Simulation summary

* RuTiO₄ [P-42₁m]: AM05 electronic DOS in a window of about ±0.4 eV centered on the Fermi energy 0.516 states/eV per atom
* TaNb2C3 [Immm], Bi substituting for Ta, under +2% of biaxial strain in the (001) plane ({110} on the underlying cubic axes), 1 in 5: DFT (r2SCAN) electronic DOS in a window of about ±0.4 eV centered on the Fermi energy 0.293 states/eV per atom
* TiZrGe₂ [Amm2]: DFT-LDA electronic DOS in a window of about ±0.2 eV centered on the Fermi energy 0.415 states/eV per atom, Fermi-surface average of vF 3.802 10⁵ m/s
* ScInAl2O6 [R3]: revPBE E_form -2.5 eV/atom
* Al₂SiO₅ [Pnnm], neutral aluminum vacancy (6-fold site), 32-atom host supercell: DFT (PBE) total spin moment ms of the cell 3 Bohr magnetons, largest single-site spin moment (m_max) 0.639 Bohr magnetons
* Na₂Sb₂TeSe₃ [Pm]: DFT (PBEsol) atomic volume 27 Å^3/atom
* zinc-blende CdS [F-43m], N substituting for S, 1 in 16: DFT (PBEsol) substitutional energy 3.6 eV
* Mo2SSe3 [P-6m2], Bi substituting for Mo (site 1 of 3), 1 in 12: r2SCAN+rVV10 (remark: doubtful) total spin moment ms of the cell 0.468 Bohr magnetons, largest single-site spin moment (m_max) 0.201 Bohr magnetons
* Ga₄As₃P [P-43m]: PBEsol+D3 E_form -0.3 eV/atom
* NbP [I41md], neutral Nb-on-P antisite, under +1% of biaxial strain in the (001) plane, 36-atom cell, P-rich: DFT (r2SCAN) E_form 7.0 eV
* ZrHf₂C₂N [C2/m]: LAK electronic DOS in a window of about ±0.4 eV centered on the Fermi energy 0.185 states/eV per atom
* HfNbC2 [R-3m], (11-20) surface, 8.0 Å film: rev-vdW-DF2 electronic DOS in a window of about ±0.2 eV centered on the Fermi energy 0.282 states/eV per atom
* Cd₂SSe [P3m1], antimony at the cadmium position (next to 3 S and 1 Se), Sb doping level: 25%: DFT (PBE) length of lattice vector c 7.367 Å, mean dopant–neighbour distance over the 4 closest atoms 2.891 Å, relative change in volume per atom 2.265 %
* Ga3B3As2N4 [Cm]: DFT (PBEsol) orientationally averaged electronic relative permittivity εr,∞ 9.229, directionally averaged long-wavelength refractive index 3.038
* HgCd2S2Se [P3m1], (11-20) surface, 8.4 Å film: HSEsol ionization energy 6.3 eV
* (11-20)-oriented Mn₂SrP₂ surface [P-3m1], thickness t = 5.7 Å: DFT (PBEsol) electronic DOS in a window of about ±0.2 eV centered on the Fermi energy 0.660 states/eV per atom, spin polarization ratio near the Fermi energy -17.36 %, largest single-site spin moment (m_max) 2.671 Bohr magnetons
* Ga₃InSe₄ [P3m1], lead at the indium position, substituted fraction x = 1/4: MACE-MPA-0+D3(BJ) (machine-learned potential) substitutional energy 0.9 eV
* Al₂GaScP₄ [P1]: DFT-LDA atomic volume 21 Å^3/atom
* ReIrLi₂O₆ [R3]: DFT (PBEsol) lattice constant a 5.063 Å, length of lattice vector c 13.32 Å
* RuCo₃Nb₂Ti₂ [Fmmm]: MACE-MPA-0 (machine-learned potential) (remark: doubtful: it relaxed to a cell whose proportions differ from the given one's by over 8%) K0 176 GPa
* LiSrN [P42/mmc], neutral N interstitial, 24-atom cell, from the pure elements: DFT (PBE) E_form 0.7 eV
* Sb₂SeTe₂ [R3m]: HSEsol calculated energy band gap 0.3 eV; vs experimental value: Sb2SeTe2 (alloy, R-3m): band gap = 0.42 eV (98 K, FTIR)
* BiSb3SeTe5 [Cm]: DFT (PBE) electron effective mass m* 0.15 mₑ
* (010)-oriented SnSiGe surface [Cm], slab thickness 4.2 Å, H-passivated: PBE0 calculated energy band gap 3.3 eV
* AlSc4N5 [I4/m], (100) surface, 3.5 Å film: DFT (PBEsol) ⟨dNN⟩ 2.040 Å, film thickness measured between the outermost atomic centers 3.083 Å, minimum atomic pair distance r_min 1.950 Å
* Hf₃N₂O₃ [Cmcm]: MACE-MPA-0+D3(BJ) (machine-learned potential) atomic volume 14 Å^3/atom
* Mg2Zn3Te5 [R3m], (010) surface, 8.7 Å film: DFT (PBEsol) calculated energy band gap 2.2 eV
* (100)-oriented GaRbF₄ surface [I-4m2], thickness t = 11.1 Å: DFT (PBE) ionization energy 8.4 eV
* (100)-oriented NbVO₄ surface [Imm2], thickness t = 7.9 Å: RPBE net spin moment 0.3 μB per atom
* AlInN₂ [P3m1]: DFT-LDA lattice constant a 3.283 Å, length of lattice vector c 5.412 Å
* RuCu [P4/mmm]: DFT (r2SCAN) electronic DOS in a window of about ±0.4 eV centered on the Fermi energy 1.198 states/eV per atom
* α-quartz SiO2 [P3221], (0001) surface, 5.5 Å film: HSE06@PBE ionization energy 9.6 eV; vs experimental value: SiO2 (amorphous): ionisation energy = 9.4 eV